DFT (PBEsol) gives Au2ZnSiTe4 [I-42m] (remark: without LO-TO splitting) a highest optical phonon frequency at Γ of 322 cm-1.
PET-OMat-S (machine-learned potential) gives AuZn3 [Pm-3m] (remark: without LO-TO splitting) a highest optical phonon frequency at Γ of 159 cm-1.
DFT (PBEsol) gives Ta2Ru3VN6 [P-6m2] (remark: without LO-TO splitting) a highest optical phonon frequency at Γ of 640 cm-1.
DFT (PBEsol) gives Sr5MgS6 [C2/m] (under uniaxial strain of +1.2% in the [010] direction) (remark: without LO-TO splitting) a highest optical phonon frequency at Γ of 258 cm-1.
DFT (PBEsol) gives Rb4MgP2 [R-3m] (remark: without LO-TO splitting) a highest optical phonon frequency at Γ of 462 cm-1.
DFT (PBEsol) gives GaAl2BAs4 [P3m1] (remark: without LO-TO splitting) a highest optical phonon frequency at Γ of 606 cm-1.
EAM (force field) gives Ta2Cu [I4/mmm] (with the lattice vectors of Ta2Pt) (remark: doubtful: it relaxed to a cell whose proportions differ from the given one's by over 8%; without LO-TO splitting) a highest optical phonon frequency at Γ of 123 cm-1.
PET-MAD-S 1.6 (machine-learned potential) predicts that Al4N3P [Pmm2] (remark: without LO-TO splitting) has a highest optical phonon frequency at Γ of 692 cm-1.
DFT (PBEsol) predicts that SrHfIrAl [F-43m] (remark: without LO-TO splitting) has a highest optical phonon frequency at Γ of 269 cm-1.
r2SCAN meta-GGA gives zinc-blende boron phosphide (under uniaxial strain of -2.4% in the [001] direction) (remark: without LO-TO splitting) a highest optical phonon frequency at Γ of 832 cm-1. Measurements on unstrained BP (zinc blende, F-43m) find a highest zone-centre phonon of 794 cm⁻¹ (300 K, Raman scattering).
DFT (PBEsol) gives double perovskite MgLa2GeO6 (under 20 GPa) (remark: without LO-TO splitting) a highest optical phonon frequency at Γ of 822 cm-1.
r2SCAN meta-GGA predicts that Sr4As2HBr [R-3m] (remark: without LO-TO splitting) has a highest optical phonon frequency at Γ of 640 cm-1.
r2SCAN meta-GGA gives CrN2 [P63/mmc] (remark: without LO-TO splitting) a highest optical phonon frequency at Γ of 1203 cm-1.
PET-OMat-S (machine-learned potential) gives Ca2Cu3 [Immm] (remark: without LO-TO splitting) a highest optical phonon frequency at Γ of 236 cm-1.
DFT (PBEsol) predicts that IrIn2 [I4/mcm] (remark: without LO-TO splitting) has a highest optical phonon frequency at Γ of 203 cm-1.
r2SCAN meta-GGA gives Cs3AgTe [P6_3/m] (under uniaxial strain of -1% in the [0001] direction) (remark: without LO-TO splitting) a highest optical phonon frequency at Γ of 152 cm-1.
DFT (PBEsol) gives GaAlNSb [P3m1] (remark: without LO-TO splitting) a highest optical phonon frequency at Γ of 715 cm-1.
DFT (PBEsol) predicts that CaMgPd6 [P4/mmm] (remark: without LO-TO splitting) has a highest optical phonon frequency at Γ of 270 cm-1.
DFT (PBEsol) predicts that Cd5Sn3Se8 [R-3m] (-3% (0001) biaxial strain) (remark: without LO-TO splitting) has a highest optical phonon frequency at Γ of 161 cm-1.
DFT-LDA gives Mg2Si [Fm-3m] (remark: without LO-TO splitting) a highest optical phonon frequency at Γ of 288 cm-1. In experiments on it, the highest zone-centre phonon is 266.9 cm⁻¹ (300 K, infrared-active TO mode).
vdW-DF3-opt1 gives bismuth sulfochloride [P3m1] (with the lattice vectors of BiSBr) (remark: without LO-TO splitting) a highest optical phonon frequency at Γ of 255 cm-1.
SevenNet-l3i5 (machine-learned potential) predicts that Pb5SnS4Se2 [P-3m1] (-1.2% biaxial strain in the (11-20) plane) (remark: without LO-TO splitting) has a highest optical phonon frequency at Γ of 236 cm-1.
DFT-LDA gives AlGaTe3 [Cc] (+2% (100) biaxial strain) (remark: without LO-TO splitting) a highest optical phonon frequency at Γ of 334 cm-1.
HSE06 hybrid DFT predicts that Sn2PbSi [P-6m2] (-3% strain along [0001], no Poisson relaxation) (remark: without LO-TO splitting) has a highest optical phonon frequency at Γ of 437 cm-1.
HSE06 hybrid DFT gives wurtz-stannite Cu2CdSiSe4 (+2% strain along [100], no Poisson relaxation) (remark: without LO-TO splitting) a highest optical phonon frequency at Γ of 420 cm-1.
DFT (PBEsol) predicts that Ga3Al3Sb4As2 [P3m1] (remark: without LO-TO splitting) has a highest optical phonon frequency at Γ of 334 cm-1.
r2SCAN meta-GGA predicts that SbTe3 [P4/mmm] (remark: without LO-TO splitting) has a highest optical phonon frequency at Γ of 150 cm-1.
r2SCAN meta-GGA gives M'-lutetium tantalate ((100) biaxial strain, ε_∥ = +2.4%, ε_⊥ = 0) (remark: without LO-TO splitting) a highest optical phonon frequency at Γ of 808 cm-1.
PET-OMat-S (machine-learned potential) gives KAgC2 [P4_2/mmc] (remark: without LO-TO splitting) a highest optical phonon frequency at Γ of 1989 cm-1. As measured, KAgC2 (P4/mmm) has a highest zone-centre phonon of 1963 cm⁻¹ (Raman).
BEEF-vdW gives dihafnium silicide [I4/mcm] (+2.4% (001) biaxial strain) (remark: without LO-TO splitting) a highest optical phonon frequency at Γ of 343 cm-1.
r2SCAN+D3(BJ) predicts that α-bismuth telluride (under uniaxial strain of +1.5% in the [11-20] direction) (remark: without LO-TO splitting) has a highest optical phonon frequency at Γ of 144 cm-1. Experiment gives unstrained Bi2Te3 (tetradymite, R-3m) a highest zone-centre phonon of 134 cm⁻¹ (Raman spectroscopy).
r2SCAN meta-GGA gives TiNbO4 [I-4m2] (under uniaxial strain of +2% in the [001] direction) (remark: without LO-TO splitting) a highest optical phonon frequency at Γ of 633 cm-1.